Computed values

We ran DFT (LDA) on a neutral Cd-on-Zn antisite in Mg2CdZn2Se5 (I-4m2) (30-atom cell) and found that its calculated widest gap near the Fermi level is 1.147 eV and its calculated gap between filled and empty levels is 1.147 eV. We ran DFT-HSE06 on the (001) face of Ag₂Zn₈Ga (C2/m) (6.3 Å slab) (remark: doubtful) and found that its density of states within about 0.2 eV of the Fermi level is 0.208 states/eV per atom. When the (010) face of Mn₂HfWO₈ (Cmmm) (3.5 Å slab) is calculated with PBEsol+SOC (remark: not the ground state), the electron affinity is 5.93 eV. We ran DFT-HSE06 on the (001) face of BaSiSe₃ (C2/m) (10.7 Å slab) and found that its ionization energy is 5.57 eV. When the (11-20) surface of Ba3Ca (P-6m2) (8.4 Å film) is calculated with DFT-PBEsol (remark: doubtful: a label or description may not fit the structure that was computed), the surface energy is 0.39 J/m2. We ran PET-OMAD-S (machine-learned potential) on ordered PbS₀.₈Te₀.₂ (Immm) and found that its volume is 27.3 Å³/atom. When Ni3PdTi4 (Cm) is calculated with RPA@r²SCAN (remark: doubtful: it includes the strain energy of another functional's geometry), the energy of formation is -0.36 eV/atom. Experiment gives undoped BiNbO4 (Pnna) a band gap of 3.08 eV (powder, diffuse reflectance). When a neutral niobium vacancy in BiNbO₄ (I4₁/a) (24-site supercell) is calculated with DFT-HSE06 (remark: doubtful: a hybrid seldom loses a moment, so this one has probably kept a false state from its start), the calculated widest gap near the Fermi level is 1.398 eV, the calculated gap between filled and empty levels is 0.000 eV, the net spin moment of the cell is 0.000 μB and the largest spin moment on one atom is 0.000 μB. When a silicon dopant on an aluminum site (site 2 of 3) in Ga₅Al₃AsSb₇ (Pmm2) (1/6 substitution) is calculated with PET-MAD-S 1.6+D3(BJ) (machine-learned potential), the substitution energy is 0.83 eV. We ran r²SCAN+rVV10 on the (10-11) face of RaAs₂O₆ (P-31m) (13.9 Å slab) (remark: doubtful: the cell isn't fully relaxed) and found that its ionization energy is 6.78 eV. When neutral antisite vanadium on the titanium sublattice in Ti₂VPd₉ (P4/mmm) (48-atom cell, chemical potentials of the pure elements) is calculated with DFT-r2SCAN, the defect formation energy is 1.50 eV. When neutral antisite gallium on the aluminum sublattice (site 2 of 2) in Ga₆Al₂P₅Sb₃ (R3m) (48-site supercell) is calculated with DFT-r2SCAN, the mean outward shift of the defect site's first shell of neighbours is -0.008 Å and the largest shift of a host atom is 0.027 Å. We ran r²SCAN+SOC on HfRhPtIn (I-4m2) and found that its density of states within about 0.2 eV of the Fermi level is 0.240 states/eV per atom and its mean Fermi velocity is 3.533 10⁵ m/s. We ran DFT-r2SCAN on the neutral carbon interstitial in Ta₂MoAlN₂ (P4/nmm) (48-site supercell) and found that its density of states within about 0.4 eV of the Fermi level is 0.315 states/eV per atom. We ran vdW-DF2 on a neutral barium vacancy in NaBa₃IrO₆ (R-3c) (44-site supercell) and found that its density of states within about 0.4 eV of the Fermi level is 0.355 states/eV per atom, its spin polarisation near the Fermi level is -59.41 %, its net spin moment of the cell is 9.992 μB and its largest spin moment on one atom is 1.278 μB. We ran MACE-MPA-0+D3(BJ) (machine-learned potential) on the neutral oxygen interstitial in Na₂AcBiSe₄ (P2/m) (32-atom cell, chemical potentials of the pure elements) and found that its defect formation energy is -1.21 eV.